{"compound": "MoPt3", "space_group": "P63/mmc", "method": "MS-B86bl", "volume [Å³/atom]": 15}
{"compound": "RbKNaSb", "space_group": "P-6m2, #187", "method": "GGA-PBEsol", "hole mass (harmonic mean over directions) [m_e]": 0.688, "shear modulus (Hill average) [GPa]": 9.05, "Young's modulus (Hill average) [GPa]": 22.43, "energy relative to the P-3m1 structure [meV/atom]": 4.12, "Poisson's ratio (Hill average)": 0.239}
{"compound": "Ba4RhAg3", "space_group": "R-3m", "method": "mBEEF", "volume [Å³/atom]": 33}
{"compound": "Sn4SiCGe4", "space_group": "P1", "system": "+1% biaxial strain in the (001) plane", "method": "HSE", "calculated band gap [eV]": 0.3}
{"compound": "SrPtSn3", "space_group": "I4mm, #107", "method": "GGA-PBEsol", "volume [Å³/atom]": 26}
{"compound": "CoAl2", "space_group": "Fm-3m, #225", "method": "PET-OMat-S (machine-learned potential)", "lowest optical phonon at the zone centre (negative if imaginary) [cm⁻¹]": 279.6}
{"compound": "Na2O", "space_group": "Fd-3m, #227", "method": "PET-OMAD-S+D3(BJ) (machine-learned potential)", "volume [Å³/atom]": 40, "measured": "Na2O (Fm-3m): volume 14.25 Å³/atom (diffraction)"}
{"compound": "BeCd4S5", "space_group": "I-4, #82", "method": "GLLB-SC", "hole mass (harmonic mean over directions) [m_e]": 0.449}
{"compound": "Pt3AuZn4", "space_group": "P4/mmm, #123", "system": "uniaxial strain ε = +0.5% along [100]", "method": "r²SCAN", "volume [Å³/atom]": 15}
{"compound": "CSe2", "space_group": "P42/mnm, #136", "system": "under a pressure of 0.5 GPa, starting symmetry P42/mnm", "method": "rVV10", "calculated band gap [eV]": 1.7}
{"compound": "NaSb3O4Br2", "space_group": "Amm2, #38", "method": "GGA-PBEsol", "lowest optical phonon at the zone centre (negative if imaginary) [cm⁻¹]": 72.97, "mean electronic relative permittivity": 6.211, "long-wavelength refractive index (mean over directions)": 2.492}
{"compound": "ordered In0.25Sc0.75N", "space_group": "Imm2, #44", "system": "in the unit cell of GaSc3N4", "method": "r²SCAN", "hole mass (harmonic mean over directions) [m_e]": 0.557, "shear modulus (Hill average) [GPa]": 58.11, "Young's modulus (Hill average) [GPa]": 159.9, "Poisson's ratio (Hill average)": 0.376, "longitudinal speed of sound in a polycrystal [km/s]": 7.710}
{"compound": "NaCrF6", "space_group": "Fm-3m", "method": "MS-PBEl", "remark": "doubtful: the average over energy may be far from the value at the Fermi level itself, and can even change the other way", "density of states within about 0.2 eV of the Fermi level [states/eV per atom]": 0.959}
{"compound": "ZrSnS2Se2", "space_group": "P3m1, #156", "system": "under biaxial strain of +1.2% in the (0001) plane", "method": "HSE06@PBE", "calculated smallest direct gap [eV]": 2.160}
{"compound": "PtS", "space_group": "P42/m, #84", "method": "r²SCAN", "calculated band gap [eV]": 0.4, "measured": "PtS (P42/mmc): optical gap 1.4 eV (at an unstated temperature, by diffuse reflectance)"}
{"compound": "AgGa6Sn", "space_group": "P4/mmm, #123", "method": "PET-MAD-S 1.6 (machine-learned potential)", "formation energy [eV/atom]": 0.2}
{"compound": "Zr2NiRu", "space_group": "Pmc21, #26", "method": "LDA", "remark": "doubtful: it includes the strain energy of another functional's geometry", "formation energy [eV/atom]": -0.5}
{"compound": "Pu2O2S", "space_group": "P-3m1", "system": "+1.6% uniaxial strain along [0001]", "method": "GGA-PBEsol", "lowest optical phonon at the zone centre (negative if imaginary) [cm⁻¹]": 78.95}
{"compound": "Hg2SnS2Te", "space_group": "I4/mmm, #139", "system": "at 3 GPa", "method": "LAK", "density of states within about 0.2 eV of the Fermi level [states/eV per atom]": 0.256}
{"compound": "C6H20Cl2N2O10", "space_group": "C2/c", "method": "rVV10", "lattice constant a [Å]": 16.83, "lattice constant b [Å]": 7.159, "lattice constant c [Å]": 13.64, "density [g/cm³]": 1.730, "mean distance to the nearest neighbour [Å]": 1.167, "β of the conventional cell [°]": 124.9, "measured": "a = 16.86, b = 7.266, c = 14.453 Å (single crystal, 150 K, single-crystal X-ray diffraction, on the paper's own axes)"}
{"compound": "CrAg3Se4", "space_group": "P-43m, #215", "method": "MACE-MPA-0 (machine-learned potential)", "lowest optical phonon at the zone centre (negative if imaginary) [cm⁻¹]": 26.72}
{"compound": "Sr2Mo2CP2", "space_group": "C2/m, #12", "method": "rev-vdW-DF2", "remark": "doubtful: it includes the strain energy of another functional's geometry", "formation energy [eV/atom]": -0.6}
{"compound": "FeRhPdGa", "space_group": "F-43m, #216", "method": "LDA (VWN)", "net magnetic moment [μB/atom]": 0.8}
{"compound": "La3Pd4Pb4", "space_group": "Immm", "method": "HSE", "calculated band gap [eV]": 0.0}